First-principles data

formula  space group  case  theory  remark  result  experiment
zinc metastannate  R32, #155  -  rigid-ion Morse (force field)  -  lowest q = 0 optical phonon frequency ν_opt (minus sign if imaginary) 113.9 1/cm  -
B1 indium arsenide  -  -  r2SCAN  -  B0 72 GPa  bulk modulus 40.6 GPa (rock-salt, high-pressure phase, extrapolated to zero pressure, EDXD)
CdHgS2  P3m1  -  PBE  -  D_calc 5.892 g/cm^3; mean NN distance 2.580 angstrom; a-axis length 4.224 angstrom; cell length c 6.877 angstrom; S-site bond length averaged over the 4 nearest neighbours 2.584 angstrom  -
ordered Cd0.5Hg0.5Te  P4/mmm, #123  -  PBEsol  -  V/N 26.9 Å³/atom  -
BaPbZrNbO6  P4mm  -  LDA  -  ΔHf -3.11 eV atom⁻¹  -
ordered Hg0.75Cd0.25S0.5Te0.5  P4/mmm, #123  at 3 GPa  PBE  -  a-axis length 4.101 angstrom; cell length c 11.59 angstrom; D_calc 8.806 g/cm^3; mean NN distance 2.835 angstrom; shortest center-to-vertex distance in the S coordination polyhedron 2.747 angstrom; maximum first-shell S–neighbour separation r_max 3.047 angstrom  -
Sr2WCrO6  Fmmm, #69  -  r2SCAN  -  magnetic moment 0.00 μB/atom  -
Ti2Pt3Se10  P-3m1, #164  -  GFN1-xTB (tight binding)  -  V/N 18.7 Å³/atom  -
SrAuBi  P63/mmc, #194  -  PBEsol  doubtful: it includes the strain energy of another functional's geometry  ΔHf -0.74 eV atom⁻¹  -
Ni3Sn4  C2/m, #12  -2% biaxial strain in the (100) plane  LDA  -  density of electronic states g(E) within roughly 0.2 eV on either side of the Fermi level 0.372 states/eV per atom; strain energy per atom 9.377 meV per atom; ⟨σ∥⟩ (tension positive) -4.473 GPa  -
Ru2RhNi  P3m1  -  PET-OMat-S (machine-learned potential)  without LO-TO splitting  ω_max(Γ) 272 1/cm  -
chalcopyrite AgInSe2  I-42d  at 1.5 GPa  PBEsol  -  V/N 26.5 Å³/atom  AgInSe2 (I-42d) at ambient pressure: volume 27.00 Å³/atom (diffraction)
BaCd2P2  P-3m1, #164  +1% biaxial strain in the (11-20) plane, other dimensions held  WC  -  direction-averaged hole mass mh (harmonic mean) 0.115 m_e  -
PbTiBr6  -  sheet, +0.8% uniaxial strain along a shortest lattice vector  HSE06  -  calculated minimum direct energy gap 2.380 eV  -
ordered Sn0.5Ge0.25Si0.25  P3m1, #156  +0.75% biaxial strain in the (0001) plane  LAK  -  strain energy per atom 1.281 meV per atom; ⟨σ∥⟩ (tension positive) 0.959 GPa  -
ordered Ge0.9Si0.1  I-4m2, #119  +3.6% shear strain between [001] and [100]  PBEsol  -  strain energy per atom 5.503 meV per atom; shear stress τ 2.162 GPa  -
SnNBr  -  sheet  PBEsol  -  ionization potential (IP) 6.28 eV  -
Zr2CIn MAX phase  -  -  SevenNet-0 (machine-learned potential)  -  B0 120 GPa  bulk modulus 127 GPa (211 MAX phase, hexagonal, powder, high-pressure XRD in DAC)
Ca2TiGeN4  I-4, #82  -3% biaxial strain in the (001) plane  PET-OMat-S+D3(BJ) (machine-learned potential)  -  V/N 14.0 Å³/atom  -
KLiSnN2  P-4m2, #115  -0.5% biaxial strain in the (100) plane  PBEsol  -  V/N 16.9 Å³/atom  -
CrOF  -  freestanding sheet  HSE06  -  maximum site-projected spin moment 2.901 μB  -
RuCo11  Pmm2, #25  -3% biaxial strain in the (001) plane  PW91  -  density of electronic states g(E) within roughly 0.4 eV on either side of the Fermi level 1.181 states/eV per atom; spin polarization near the Fermi level -22.90 %; maximum site-projected spin moment 1.576 μB  -
ferroelectric LiNbO3  R3c  +0.75% biaxial strain in the (0001) plane  PBE  -  out-of-plane strain ε⊥ for the (0001) orientation -0.406 %  -
NbTiMoN3  Amm2, #38  +0.8% biaxial strain in the (001) plane  r2SCAN  -  density of electronic states g(E) within roughly 0.2 eV on either side of the Fermi level 0.089 states/eV per atom; strain energy per atom 2.921 meV per atom; ⟨σ∥⟩ (tension positive) 6.091 GPa  -
RuCoNi  C2/m, #12  +1.5% uniaxial strain along [010]  MACE-MPA-0 (machine-learned potential)  -  strain energy per atom 2.036 meV per atom; uniaxial tensile stress (negative in compression) 3.539 GPa  -
ordered Mg2Sn0.5Si0.5O4  P3m1, #156  -  PBEsol  -  a-axis length 6.024 angstrom; cell length c 5.025 angstrom; D_calc 3.912 g/cm^3; mean NN distance 1.863 angstrom; shortest center-to-vertex distance in the Si coordination polyhedron 1.653 angstrom; maximum first-shell Si–neighbour separation r_max 1.665 angstrom  -
InPb2NbO6  P4/mmm  -  PBEsol  -  a-axis length 4.084 angstrom; cell length c 8.232 angstrom; D_calc 8.687 g/cm^3; mean NN distance 2.151 angstrom  -
Sc4InYN6  Cm, #8  -  PET-OMAD-S (machine-learned potential)  -  ΔHf -1.65 eV atom⁻¹  -
ordered ZnSe0.5Te0.5  R3m, #160  +0.5% biaxial strain in the (0001) plane  LDA  without LO-TO splitting  ω_max(Γ) 230 1/cm  -
Pb2SnZrO6  P4/mmm  -  LDA  doubtful: it includes the strain energy of another functional's geometry  ΔHf -2.25 eV atom⁻¹  -
RbLaTi2O6  P4/mmm, #123  -  SevenNet-l3i5 (machine-learned potential)  -  V/N 12.5 Å³/atom  -
Ba2TiSnO6  P4/mmm, #123  +2.4% uniaxial strain along [001]  PW91  doubtful  direction-averaged hole mass mh (harmonic mean) 1.444 m_e  -